First-principles data

Task: estimate the PET-OMat-S (machine-learned potential) result for ZrMo3Fe3Si6 in Cmm2 (remark: not the ground state).
Answer: atomic volume 14.3 Å^3/atom

Task: estimate the GGA-PBEsol result for PbSi2Ge3 in P3m1 ((0001) in-plane biaxial strain of +0.75%).
Answer: DOS within ~0.2 eV of EF 0.144 states/eV per atom

Q: What does MACE-MPA-0 (machine-learned potential) give for GaBN2 in P3m1?
A: The polycrystalline shear modulus in the Voigt-Reuss-Hill approximation is 79.29 GPa, the VRH-averaged elastic modulus E is 209.7 GPa, the elastic stiffness coefficient c11 is 290.4 GPa, the elastic stiffness coefficient c12 is 169.3 GPa, the elastic stiffness coefficient c13 is 95.11 GPa and the elastic stiffness coefficient c33 is 482.2 GPa.

Task: estimate the GGA-PBE result for a 2D slab of ScSbSTe2 (remark: without LO-TO splitting).
Answer: highest optical phonon frequency at Γ 252 cm-1

Q: What does GGA-PBE give for Ru (ruthenium) in Fm-3m?
A: The atomic volume is 13.8 Å^3/atom.
As measured, Ru (P63/mmc) has a volume of 13.55 Å³/atom (diffraction).

Task: estimate the DFT-LDA result for Ce2SiGe in Pmn21.
Answer: lattice constant a 3.863 Å, unit-cell edge length b 8.155 Å, unit-cell edge length c 5.682 Å, calculated density 7.068 g/cc and mean nearest-neighbor separation 2.751 Å

Q: What does PET-OMat-S (machine-learned potential) give for MnCoNi2 in Pmm2 ((001) in-plane biaxial strain of -1.5%)?
A: The strain-induced change in total energy is 3.075 meV per atom and the mean biaxial stress (tension positive) is -3.112 GPa.

Task: estimate the GGA-PBE result for VTaO4 in Cmc21.
Answer: highest spin magnetic moment among all atomic sites 1.888 Bohr magnetons

Q: What does GGA-PBE give for Nb3Mn8Al in P3m1?
A: The atomic volume is 12.9 Å^3/atom.

Q: What does GGA-PBEsol give for wurtzite cadmium selenide in P63mc?
A: The atomic volume is 28.0 Å^3/atom.
As measured, it has a volume of 28.05 Å³/atom (diffraction).

Q: What does GGA-PBE give for Rh5CoNiB3 in Cm?
A: The atomic volume is 11.1 Å^3/atom.

Task: estimate the SevenNet-0+D3(BJ) (machine-learned potential) result for TiWO5 in I4mm.
Answer: atomic volume 17.7 Å^3/atom